vysotskite (PdS) / r2SCAN meta-GGA / volume: 17.4 Å³/atom; vs lab value: volume = 17.08 Å³/atom (diffraction)
Ge2Si3C3Sn2 in R3m, rhombohedral, ε_biax = +2% in the (0001) plane, all other strains zero / DFT (PBEsol) / mean distance to the nearest neighbour: 2.112 Å / shortest distance from Sn to its first shell of neighbours: 2.193 Å / longest distance from Sn to its first shell of neighbours: 2.233 Å
NaCrO2 in C2/m, monoclinic, biaxially strained by -3% in the (001) plane / DFT (PBEsol) / hole mass (harmonic mean over directions): 2.212 m_e / largest spin moment on one atom: 2.615 μB / energy relative to the unstrained cell: 17.99 meV/atom / mean in-plane stress, positive in tension: -9.606 GPa
Pb3Si5C4 in P3m1, trigonal, 12 GPa / DFT (PBEsol) / change in volume: -10.06 %
SrGe2 in I4/mmm, tetragonal / optB88-vdW / volume: 29.6 Å³/atom; vs lab value: SrGe2 (P-3m1): volume = 25.11 Å³/atom (diffraction)
CaZnO2 in P3m1 / MACE-MPA-0 (machine-learned potential) / volume: 15.2 Å³/atom
DyAuGe in P6_3mc, hexagonal / DFT (PBEsol) / density: 11.74 g/cm³ / mean distance to the nearest neighbour: 2.726 Å / lattice constant a: 4.413 Å / lattice constant c: 7.248 Å / mean distance from the Dy site to its 14 nearest neighbours: 3.204 Å; vs lab value: a = 4.411, c = 7.287 Å (diffraction)
NiAs-type CrTe, biaxially strained by -1.2% in the (11-20) plane / BLYP / density of states within about 0.2 eV of the Fermi level: 0.718 states/eV per atom / spin polarisation near the Fermi level: 34.09 % / largest spin moment on one atom: 3.118 μB; vs lab value: unstrained CrTe (NiAs type, P63/mmc): ordered moment = 2.45 μB (for Cr)
SnWO5 in I4mm / MACE-MPA-0 (machine-learned potential) / volume: 19.4 Å³/atom
TiV2NbO8 in Pmmm, at 5 GPa / DFT (PBEsol) / net magnetic moment: 0.23 μB/atom
Ta3NbAl4 in I4/mmm / DFT (PBE) / density of states within about 0.2 eV of the Fermi level: 0.406 states/eV per atom
GeSb2Se4, sheet, +1% uniaxial strain in its plane, at right angles to a shortest lattice vector / DFT (PBE) (remark: doubtful) / ionization energy: 4.85 eV
Ni2GaGe4 in P4/mbm, tetragonal / DFT (PBE) / formation energy: 0.09 eV/atom
GeSc2SeTe3 in Imm2, +0.75% uniaxial strain along [001] / DFT (PBEsol) / volume: 26.7 Å³/atom
SnSeO5 in Pnma, orthorhombic / DFT (PBE) / formation energy: -0.81 eV/atom
LiAg3 in I4/mmm, tetragonal, biaxially strained by +1.5% in the (001) plane / DFT (PBEsol) / density of states within about 0.2 eV of the Fermi level: 0.290 states/eV per atom / mean Fermi velocity: 10.80 10⁵ m/s / energy relative to the unstrained cell: 1.710 meV/atom / mean in-plane stress, positive in tension: 1.007 GPa
tetragonal BaNi2As2 in I4/mmm, tetragonal / DFT (PBEsol) / lattice constant a: 4.050 Å / lattice constant c: 11.75 Å / density: 6.968 g/cm³ / mean distance to the nearest neighbour: 2.538 Å / shortest distance from Ni to its first shell of neighbours: 2.329 Å / longest distance from Ni to its first shell of neighbours: 2.329 Å; vs lab value: a = 4.147, c = 11.619 Å (ThCr2Si2-type tetragonal, 300 K)
Sn3SiO8 in C2/m, monoclinic, biaxially strained by +0.5% in the (001) plane / DFT (PBEsol) / mean electron effective mass: 0.22 m_e
TiWGa6 in C2/m, monoclinic / DFT (PBE) / density of states within about 0.2 eV of the Fermi level: 0.280 states/eV per atom
willemite-II Si3N4, +2% uniaxial strain parallel to [001] / DFT (PBE) / static dielectric constant: 9.5; vs lab value: unstrained Si3N4 (amorphous): static permittivity = 7.2 (298 K)
NiPd in R-3m, rhombohedral / DFT (PBEsol) / volume: 12.7 Å³/atom
rocksalt SnSb / PET-OMat-S (machine-learned potential) / shear modulus (Hill average): 25.27 GPa / Young's modulus (Hill average): 64.57 GPa / elastic constant C11: 124.5 GPa / elastic constant C12: 10.39 GPa / elastic constant C44: 13.60 GPa / Poisson's ratio (Hill average): 0.278
B1 RbF / PBE0 / calculated smallest direct gap: 8.261 eV; vs lab value: band gap = 10.5 eV (rocksalt, 80 K, direct, Γ15(3/2)-Γ1 interband threshold, optical absorption)
Nb2Ta3C5 in C2/m, monoclinic / r2SCAN meta-GGA / mean distance from the Nb site to its 6 nearest neighbours: 2.245 Å